LiCa$_2$ReO$_6$ (Fm-3m) by DFT-PBEsol => V/N 11 A^3/atom
germanium-IV, (111) plane strained biaxially by -3% by Tersoff (force field) => V/N 20 A^3/atom; vs measured: unstrained Ge (Fd-3m): volume 22.63 Å³/atom (298 K, diffraction)
dhcp aluminum (P6$_3$/mmc) by DFT-PBEsol => V/N 16 A^3/atom; vs measured: Al (Fm-3m): volume 16.41 Å³/atom (diffraction)
Sr2MnGe3 (Pnnm) by DFT-PBE => V/N 25 A^3/atom
SiGe (Cm), +0.8% biaxial strain in the (010) plane by DFT-r2SCAN => V/N 22 A^3/atom
body-centered cubic tantalum metal by LAK => V/N 19 A^3/atom; vs measured: volume 18.06 Å³/atom (diffraction)
macedonite (PTO), (001) plane strained biaxially by +2% by PET-OMat-S (machine-learned potential) (remark: doubtful: it relaxed to a cell whose proportions differ from the given one's by over 8%) => V/N 14 A^3/atom; vs measured: unstrained PbTiO3 (P4mm): volume 12.63 Å³/atom (diffraction)
LiIn2Sn (Fm-3m) by DFT-PBEsol => V/N 24 A^3/atom
La$_2$WO$_6$ (I-42m), (001) plane strained biaxially by -1% by DFT-PBE => V/N 17 A^3/atom; vs measured: unstrained La2WO6 (Pmn21): volume 15.04 Å³/atom (298 K, diffraction)
rock-salt lithium chloride by DFT-r2SCAN (remark: doubtful) => V/N 16 A^3/atom; vs measured: volume 17.00 Å³/atom (diffraction)
Cs$_2$Ag$_2$TiTe$_4$ (P4$_2$/mcm) by DFT-PBEsol => V/N 34 A^3/atom
WReS$_4$ (P-6m2) by rev-vdW-DF2 => V/N 18 A^3/atom
Ca$_2$SnZrO$_6$ (Fm-3m) by rigid-ion Morse (force field) => V/N 13 A^3/atom
SiS2-type beryllium chloride by MACE-MPA-0+D3(BJ) (machine-learned potential) => V/N 23 A^3/atom; vs measured: volume 22.58 Å³/atom (diffraction)
LaSbO3 (P21/m) by DFT-PBE => V/N 17 A^3/atom
ordered Sn$_{0.125}$Si$_{0.875}$ (Amm2) by MACE-MPA-0 (machine-learned potential) => V/N 22 A^3/atom
Y$_3$CdAlS$_7$ (P6$_3$) by DFT-PBEsol => V/N 20 A^3/atom
CsCl-type MgGd by DFT-PBEsol => V/N 27 A^3/atom; vs measured: volume 27.96 Å³/atom (diffraction)
ZrCo$_3$B$_2$ (P6/mmm), +2% [11-20] uniaxial strain by DFT-PBEsol => V/N 10 A^3/atom; vs measured: unstrained ZrCo3B2 (P6/mmm): volume 10.39 Å³/atom (diffraction)
ZrWC$_2$ (R-3m) by DFT-PBE => V/N 12 A^3/atom
zinc sulphide (ZnS) (P6$_3$mc), initial space group P63mc, form 1 by DFT-r2SCAN => V/N 20 A^3/atom; vs measured: ZnS (4-layer polytype, P63mc): volume 19.81 Å³/atom (diffraction)
ordered SrTe$_{0.75}$Se$_{0.25}$ (Pm-3m) by DFT-PBEsol => V/N 35 A^3/atom
zinc metastannate (ZnSnO$_3$) (R3c), (0001) plane strained biaxially by -2.4% by rev-vdW-DF2 => V/N 11 A^3/atom
Ti7Nb2 (P-6m2), +1.6% uniaxial strain along [0001] by PET-OMat-S (machine-learned potential) => V/N 18 A^3/atom